DFT results

* Ga2Se3 (C2/m), Zn_Ga defect (4-fold site), 1-in-12 replacement: r²SCAN+D3(BJ) a-axis lattice constant 13.42 Å, b lattice parameter 3.635 Å, c lattice constant 10.35 Å, average bond length at the dopant site (4 nearest neighbors) 2.467 Å, change in average atomic volume -0.086 %
* WTiO4 (Pmc21), N_O defect (next to 2 W), 1-in-16 replacement: DFT (r2SCAN) a-axis lattice constant 3.881 Å, b lattice parameter 9.065 Å, c lattice constant 5.613 Å, average bond length at the dopant site (2 nearest neighbors) 1.827 Å, change in average atomic volume 1.663 %
* NiAs-type MgTe, Rh_Mg defect, 1-in-18 replacement: DFT (r2SCAN) a-axis lattice constant 4.196 Å, c lattice constant 6.793 Å, average bond length at the dopant site (6 nearest neighbors) 2.857 Å, change in average atomic volume -1.371 %
* Pt2AgGa (P4/mmm): DFT (r2SCAN) a-axis lattice constant 2.896 Å, c lattice constant 7.341 Å
* In3Se4 (P-43m): DFT-PBEsol a-axis lattice constant 5.951 Å
* Mg5Si3 (Fmmm), Al_Si defect (5-fold site), 1-in-12 replacement: DFT (r2SCAN) a-axis lattice constant 9.539 Å, b lattice parameter 9.628 Å, c lattice constant 13.57 Å, average distance from the dopant atom to the nearest neighboring atom 2.395 Å, change in average atomic volume 0.790 %
* chalcopyrite ZnSiN2, In_Zn defect, 1-in-8 replacement: DFT (r2SCAN) a-axis lattice constant 4.499 Å, c lattice constant 8.316 Å, average bond length at the dopant site (4 nearest neighbors) 2.160 Å, change in average atomic volume 2.858 %
* Cu2AlBSe4 (I-4): hybrid DFT (HSE06) a-axis lattice constant 5.465 Å, c lattice constant 10.39 Å, density ρ 5.143 g/cm3, mean nearest-neighbor separation 2.207 Å, minimum interatomic distance 2.077 Å
* Li3BiO4 (P2/c), F_O defect (6-fold site), 12.5% F-doped: DFT (r2SCAN) a-axis lattice constant 5.491 Å, b lattice parameter 6.137 Å, c lattice constant 5.542 Å, average bond length at the dopant site (6 nearest neighbors) 2.297 Å, change in average atomic volume 5.122 %
* LaTaO4 (Cmc21): DFT (r2SCAN) a-axis lattice constant 3.952 Å, b lattice parameter 14.71 Å, c lattice constant 5.649 Å [observed: a = 3.935, b = 14.757, c = 5.633 Å (diffraction, on the paper's own axes)]
* wolframite InTaO4 (P2/c): hybrid DFT (HSE06) a-axis lattice constant 4.836 Å, b lattice parameter 5.798 Å, c lattice constant 5.164 Å [observed: a = 4.826, b = 5.775, c = 5.155 Å (wolframite, powder XRD, on the paper's own axes)]
* Ti10Ga3As3 (P-62m), Nb_Ti defect (next to 2 As, 3 Ga and 10 Ti), 1-in-20 replacement: DFT (r2SCAN) a-axis lattice constant 7.552 Å, c lattice constant 5.185 Å, average bond length at the dopant site (15 nearest neighbors) 3.036 Å, change in average atomic volume 0.126 %
* IrCo3Ni4 (C2/m): DFT-PBEsol a-axis lattice constant 16.78 Å, b lattice parameter 2.513 Å, c lattice constant 4.308 Å
* SrAgP (P63/mmc): hybrid DFT (HSE06) a-axis lattice constant 4.417 Å, c lattice constant 8.315 Å, density ρ 5.354 g/cm3, mean nearest-neighbor separation 2.797 Å, minimum interatomic distance 2.550 Å [observed: a = 4.409, c = 8.23 Å (diffraction)]
* Nb3Mo3CoAl (R3), Au substituting for Co, 1 in 4: DFT (r2SCAN) a-axis lattice constant 7.128 Å, c lattice constant 8.720 Å, average bond length at the dopant site (12 nearest neighbors) 2.875 Å, change in average atomic volume 1.211 %
* ordered AlP0.4As0.4Sb0.2 (R3m): hybrid DFT (HSE06) a-axis lattice constant 4.023 Å, c lattice constant 49.43 Å, density ρ 3.368 g/cm3, mean nearest-neighbor separation 2.430 Å, minimum interatomic distance 2.369 Å
* Ti2Ni (Fd-3m), Sc substituting for Ti (6-fold site), 1 in 16: DFT-PBEsol a-axis lattice constant 11.21 Å, average bond length at the dopant site (6 nearest neighbors) 2.575 Å, change in average atomic volume 1.769 %
* Rb2Ag2GeS4 (C2/c), P substituting for S (site 2 of 2), 1 in 16: hybrid DFT (HSE06) a-axis lattice constant 7.717 Å, b lattice parameter 22.56 Å, c lattice constant 6.404 Å, average bond length at the dopant site (2 nearest neighbors) 2.365 Å, change in average atomic volume 0.570 %
* Mg2YCu9 (R-3m), Au substituting for Cu (site 1 of 3), 11.1% Au: DFT (r2SCAN) a-axis lattice constant 4.969 Å, c lattice constant 25.01 Å, average bond length at the dopant site (6 nearest neighbors) 2.594 Å, change in average atomic volume 4.261 %
* spinel CdIn2Se4: DFT (r2SCAN) a-axis lattice constant 11.44 Å
* RhSbS (P213): DFT (r2SCAN) a-axis lattice constant 6.066 Å [observed: a = 6.028 Å (X-ray diffraction)]
* Ir7Co (Fm-3m), Pd_Co defect, 1-in-4 replacement: DFT (r2SCAN) a-axis lattice constant 7.655 Å, average bond length at the dopant site (12 nearest neighbors) 2.741 Å, change in average atomic volume 0.553 %
* MnCoSb (Fm-3m), Pb_Sb defect (site 1 of 2), 1-in-8 replacement: DFT (r2SCAN) a-axis lattice constant 11.70 Å, average bond length at the dopant site (10 nearest neighbors) 2.819 Å, change in average atomic volume 0.586 %
* ilmenite-type ZnGeO3 (R-3), Mn substituting for Zn, 1 in 8: hybrid DFT (HSE06) a-axis lattice constant 4.970 Å, c lattice constant 13.97 Å, average bond length at the dopant site (3 nearest neighbors) 2.066 Å, change in average atomic volume 0.762 %